PBE predicts that a nanosheet of BiInSe$_{2}$Te (+1% in-plane biaxial strain) (remark: doubtful) has an ionization potential of 5.54 eV.
PBEsol0 gives AgCuSe (Cmcm) (+3.6% shear strain between [001] and [100]) a calculated lowest direct band-gap energy E$_{dir}$ of 1.304 eV.
LAK predicts that orthorhombic CaO$_{6}$SrTi$_{2}$ (Cmcm, No. 63) has an E$_{form}$ of -3.49 eV/atom.
LDA gives orthorhombic Ta$_{2}$VW$_{3}$ (Cmmm, No. 65) a calculated band gap of 0.00 eV.
PBE gives trigonal C$_{2}$SiTi (P3m1, No. 156) (remark: doubtful) an electron band mass of 0.88 m₀.
PBEsol predicts that tetragonal Mg$_{4}$O$_{5}$Zn (I4/m, No. 87) (biaxial ε$_{∥}$ = +1%, (001) plane) has an out-of-plane strain ε$_{⊥}$ for the (001) orientation of -0.704 %.
PBEsol gives Zn2InGaO5 (P63/mmc) (-1.5% biaxial strain in the (0001) plane) an a of 3.256 Å, a cell length c of 22.71 Å, a ρ$_{calc}$ of 6.294 g cm⁻³, a mean nearest-neighbour distance of 1.971 Å, a shortest center-to-vertex distance in the Zn coordination polyhedron of 1.959 Å and a longest Zn bond length in the first coordination shell of 1.983 Å. When unstrained Zn2InGaO5 (P63/mmc) is measured, a = 3.291, c = 22.485 Å (single crystal, single-crystal XRD).
GFN1-xTB (tight binding) gives CSi5 (P3m1) (at 3 GPa) a V/N of 17.8 Å³/atom.
LDA predicts that rhombohedral In$_{2}$SSe (R3m, No. 160) (-0.75% strain applied along the [0001] axis) (remark: without LO-TO splitting) has a highest phonon wavenumber at q = 0 (without LO–TO splitting) of 270 cm^-1.
MACE-MPA-0 (machine-learned potential) gives Nb2Al3Co3 (P-4m2) a bulk elastic modulus of 150 GPa.
SevenNet-l3i5+D3(BJ) (machine-learned potential) predicts that α-sodium hydroxide (initial space group Cmcm) has an E$_{form}$ of -1.39 eV/atom. As measured, it has a formation enthalpy of -426.6 kJ/mol (α, 298 K).
PBE gives Ni2In-type Mn$_{2}$Sn (remark: doubtful) a cell length c of 5.472 Å, a mean nearest-neighbour distance of 2.642 Å and a longest Mn bond length in the first coordination shell of 2.934 Å. When it is measured, a = 4.385, c = 5.504 Å (filled NiAs (B8) type, Mn-saturated at 475 C, X-ray diffraction).